Simulation summary

Calculations on monoclinic Pb3Sn2HgS6 (space group C2/m) with HSE06 yield a formation enthalpy of -0.4 eV atom⁻¹.
With HSE06, we obtain for tetragonal Ni6CuAgGa4 (space group I4/mmm) (+1% (100) biaxial strain) a volume of 12 Å³ per atom.
With PET-OMAD-S (machine-learned potential), we obtain for trigonal PbHgSe2 (space group P3m1) a formation enthalpy of -0.3 eV atom⁻¹.
Calculations on SrPb2 (space group P21/m) (on the lattice of SrSb2) with PBEsol yield an electronic DOS in a window of about ±0.4 eV centered on the Fermi energy of 0.647 states/eV per atom.
Calculations on orthorhombic C2N2Te2 (space group P212121) (under 1 GPa pressure) with PET-OMAD-S+D3(BJ) (machine-learned potential) yield a volume of 20 Å³ per atom.
Calculations on orthorhombic Co2NiAgAl4 (space group Pmm2) with MACE-MPA-0 (machine-learned potential) yield a wavenumber of the lowest-lying optical phonon at the Brillouin zone centre (negative if imaginary) of 51.38 cm-1.
Experiment gives unstrained Cr2B (I4/mcm) a volume of 9.67 Å³/atom (diffraction). Calculations on orthorhombic Cr2B ([100] axis strained uniaxially by +3%) with r2SCAN yield a volume of 9 Å³ per atom.
With r2SCAN+SOC, we obtain for BaSrPt2Sn6 (space group Amm2) a volume of 27 Å³ per atom.
In the lab, Cr2AlC (211 MAX phase, P63/mmc) shows a Debye temperature of 673 K (calorimetric). With HSE06, we obtain for rhombohedral Cr2AlC (space group R3m) a Debye temperature ΘD from the average sound velocity of 801.9 K.
Calculations on orthorhombic Ti3SiC (space group Cmcm) with r2SCAN yield a Debye temperature ΘD from the average sound velocity of 699.8 K.
Calculations on triclinic C4H8N10O8 (space group P-1) (+3% (001) biaxial strain) with rVV10 (remark: doubtful) yield a directionally averaged hole effective mass (harmonic mean) of 5.239 m_0.
With HSE06, we obtain for monoclinic Ge4SeTe3 (space group Cm) a unit-cell edge length a of 11.95 Å, a unit cell dimension b of 8.222 Å, a c lattice constant of 4.334 Å, a D_calc of 5.884 g/cc, an average distance from each atom to its closest neighbor of 2.709 Å and a conventional-cell β of 93.89 deg.